First-principles data

With DFT (LDA), we obtain for a 2D form of S3Sb2 a calculated smallest direct gap of 1.209 eV.
With DFT-PBEsol, we obtain for In6P5Sb in Cm, #8 (uniaxial [100] strain of +0.5%) a lattice constant a of 18.53 Å, a lattice constant b of 4.218 Å, a lattice constant c of 8.466 Å, a density of 4.980 g/cm³, a mean distance to the nearest neighbour of 2.566 Å and a shortest distance from P to its first shell of neighbours of 2.539 Å.
Calculations on CoLiOSe in R3m, #160 (under 1.5 GPa) with DFT-PBEsol yield a volume of 12.0 Å³ per atom.
Calculations on Hf3O8Zr in P-1, #2 with r2SCAN+rVV10 yield an electron effective mass of 1.08 electron masses.
Calculations on β-GaN (uniaxial [111] strain of -1.5%) with GFN1-xTB (tight binding) yield an energy relative to the unstrained cell of 1.550 meV/atom and a uniaxial stress, positive in tension of -2.576 GPa.
With DFT-PBEsol, we obtain for ClF3Pb2 in R3m, #160 (remark: doubtful) a hole mass (harmonic mean over directions) of 2.425 m_e.
With PBE+D3(BJ), we obtain for Pt2S7SeSn2 in Cm, #8 (uniaxial [100] strain of -1.5%) a volume of 20.9 Å³ per atom.
Calculations on CoAu2Cu in C2/m with DFT-PBE yield a density of states within about 0.2 eV of the Fermi level of 0.934 states/eV per atom, a spin polarisation near the Fermi level of -70.38 % and a largest spin moment on one atom of 1.714 μB.
Calculations on As2Ge2Te5 in P-3m1, #164 (uniaxial [11-20] strain of +0.75%) with rev-vdW-DF2 (remark: doubtful: the k-points may have missed a band edge, or a crossing of bands) yield a calculated band gap of 0.28 eV.
With DFT-PBEsol, we obtain for a 2D form of GeS (in-plane εxx = εyy = +1%) (remark: without LO-TO splitting) a highest zone-center phonon of 334 cm⁻¹.
Calculations on C2HfSi in R3m, #160 with DFT (LDA) (remark: doubtful) yield a hole mass (harmonic mean over directions) of 1.248 m_e.
Calculations on AlAs6Ga4In in R3, #146 with PET-OMat-S+D3(BJ) (machine-learned potential) yield a bulk modulus of 64 GPa.
With r2SCAN+rVV10, we obtain for TiTaO4 in R-3m a density of states within about 0.2 eV of the Fermi level of 0.700 states/eV per atom, a spin polarisation near the Fermi level of 99.82 % and a largest spin moment on one atom of 0.897 μB.
With r2SCAN+D3(BJ), we obtain for I7SeTa3 in P63mc, #186 (under 2 GPa) a calculated smallest direct gap of 0.763 eV.
With DFT-PBE, we obtain for Ge3Si in R3m, #160 ((10-10) in-plane biaxial strain of -3%) a lattice constant c of 19.12 Å, a density of 4.647 g/cm³, a mean distance to the nearest neighbour of 2.402 Å, a shortest distance from Ge to its first shell of neighbours of 2.380 Å, a longest distance from Ge to its first shell of neighbours of 2.460 Å and a strain normal to the (10-10) plane of 1.502 %.
With DFT-PBEsol, we obtain for Cu7InO4 in C2/m, #12 a calculated band gap of 0.27 eV.
Calculations on FeLiO8S2 in C2/m, #12 with PBEsol0 yield a largest spin moment on one atom of 4.280 μB. Measurements on FeLiO8S2 (P21/c) find an ordered moment of 4.33 μB (for Fe, 1.85 K, neutron powder diffraction).
With DFT-PBEsol, we obtain for MgTe2Zn in P3m1, #156 a lowest optical phonon at the zone centre (negative if imaginary) of 27.78 cm⁻¹, a mean electronic relative permittivity of 7.171 and a long-wavelength refractive index (mean over directions) of 2.678.
Calculations on Cu2GaInO4 in P-3m1, #164 (under +1.12% shear between [1-100] and [0001]) with DFT-PBEsol yield an energy relative to the unstrained cell of 0.107 meV/atom and a shear stress of 0.253 GPa.
Calculations on H2NaO2Rb in Pm, #6 ((001) in-plane biaxial strain of +1%) with SevenNet-0 (machine-learned potential) (remark: without LO-TO splitting) yield a highest zone-center phonon of 3771 cm⁻¹.
Calculations on AlMgMo4 in C2/m, #12 ((001) in-plane biaxial strain of +2.4%) with DFT-PBE yield a calculated band gap of 0.00 eV.
Calculations on As3CsHgO6 in R3, #146 ((0001) in-plane biaxial strain of -1%) with DFT (r2SCAN) yield a strain normal to the (0001) plane of 0.362 %.
Calculations on HfO8Ti3 in Cm, #8 ((001) in-plane biaxial strain of -2.25%) with GLLB-SC yield an electron effective mass of 1.36 electron masses.
Calculations on CdO2Pb in P4/nmm, #129 (at the lattice parameters of PbGeO2) with LAK yield a calculated band gap of 0.81 eV.
Calculations on AgLiMnS2 in I-4m2, #119 (at the lattice parameters of AgLiZnS2) with DFT-PBEsol yield a mean distance to the nearest neighbour of 2.497 Å and a mean distance from the Mn site to its 8 nearest neighbours of 2.492 Å.
With DFT-PBEsol, we obtain for Cd4S4SeZn in Cm, #8 (uniaxial [010] strain of +2.4%) a lattice constant a of 13.49 Å, a lattice constant b of 4.164 Å, a lattice constant c of 9.971 Å, a density of 4.960 g/cm³, a mean distance to the nearest neighbour of 2.458 Å and a shortest distance from Se to its first shell of neighbours of 2.607 Å.
With HSEsol, we obtain for SSeTi in P3m1, #156 (at the lattice parameters of HfSSe) a calculated smallest direct gap of 0.977 eV.
Calculations on a sheet of Ti2MoS4Se2 (on the lattice of W2MoS4Se2) with PW91 (remark: doubtful) yield a work function of 6.05 eV.
Calculations on MnCu3N in P4/mmm with DFT-PBE (remark: not the ground state) yield a magnetic moment of 0.59 μB per atom.
Calculations on Hg4SeTe3 in P-43m, #215 (uniaxial [111] strain of -1.2%) with DFT-PBE (remark: without LO-TO splitting) yield a highest zone-center phonon of 138 cm⁻¹.
With MACE-MPA-0 (machine-learned potential), we obtain for Co4Fe3Pt in Cmmm, #65 (uniaxial [001] strain of -2.4%) an energy relative to the unstrained cell of 2.068 meV/atom and a uniaxial stress, positive in tension of -2.067 GPa.
With DFT (r2SCAN), we obtain for CdSe3Th in Cmcm, #63 (remark: doubtful) a hole mass (harmonic mean over directions) of 0.337 m_e.